Simulation summary

KTh₂Ga₂Ge₂N₂ (space group #166)
functional: r2SCAN+rVV10
remark: the magnetic order is undecided
largest atomic moment: 0.07 μB
magnetisation: 0.02 T
size of the spin polarisation at Fermi level: 11 %

CoPO₂Cl₃ (space group #14)
functional: r2SCAN+U+rVV10
largest atomic moment: 2.55 μB
magnetisation: 0.00 T
lead of parallel spins over the best other order: -5 meV per magnetic atom

Ti₁₂O₂₃ (space group #12)
functional: r2SCAN
remark: the magnetic order is undecided
largest atomic moment: 0.30 μB
magnetisation: 0.04 T
size of the spin polarisation at Fermi level: 38 %
lead of parallel spins over the best other order: 0.0 meV per magnetic atom

NbFeGe2 (space group Pbam)
functional: r2SCAN
largest atomic moment: 2.43 μB
magnetisation: 0.00 T
size of the spin polarisation at Fermi level: 0.00 %
lead of parallel spins over the best other order: -29 meV per magnetic atom

nickel(II) nitrate (Ni(NO₃)₂) (space group #14)
functional: r2SCAN+U+rVV10
largest atomic moment: 1.70 μB
magnetisation: 0.00 T
lead of parallel spins over the best other order: -1 meV per magnetic atom

Co2TcO4(OH)3 (space group P-3)
functional: r2SCAN+U+rVV10
remark: the magnetic order is undecided
largest atomic moment: 2.64 μB
magnetisation: 0.22 T
lead of parallel spins over the best other order: 0.0 meV per magnetic atom

Co₁₂Zn₃InN₃ (space group #38)
functional: r2SCAN
largest atomic moment: 2.08 μB
magnetisation: 0.85 T
size of the spin polarisation at Fermi level: 41 %
lead of parallel spins over the best other order: 6 meV per magnetic atom

Heusler Ru₂MnGe
functional: r2SCAN
largest atomic moment: 3.37 μB
magnetisation: 0.00 T
size of the spin polarisation at Fermi level: 0.00 %
lead of parallel spins over the best other order: -77 meV per magnetic atom
lab value: ordered moment 3.8 μB (for Mn, neutron diffraction)

Ni₁₅InAlSi₇O₃₂ (space group #8)
functional: r2SCAN+U
largest atomic moment: 1.71 μB
magnetisation: 0.00 T
lead of parallel spins over the best other order: -3 meV per magnetic atom

La₄AlN₃ (space group #194)
functional: r2SCAN
remark: the magnetic order is undecided
largest atomic moment: 0.21 μB
magnetisation: 0.00 T
size of the spin polarisation at Fermi level: 0.00 %
lead of parallel spins over the best other order: 0.0 meV per magnetic atom

Fe2W3O12 (space group R-3)
functional: r2SCAN+U
largest atomic moment: 4.06 μB
magnetisation: 0.00 T
lead of parallel spins over the best other order: -6 meV per magnetic atom

Fe₃Ir₂Ga (space group #71)
functional: r2SCAN
largest atomic moment: 3.14 μB
magnetisation: 1.43 T
size of the spin polarisation at Fermi level: 34 %
lead of parallel spins over the best other order: 27 meV per magnetic atom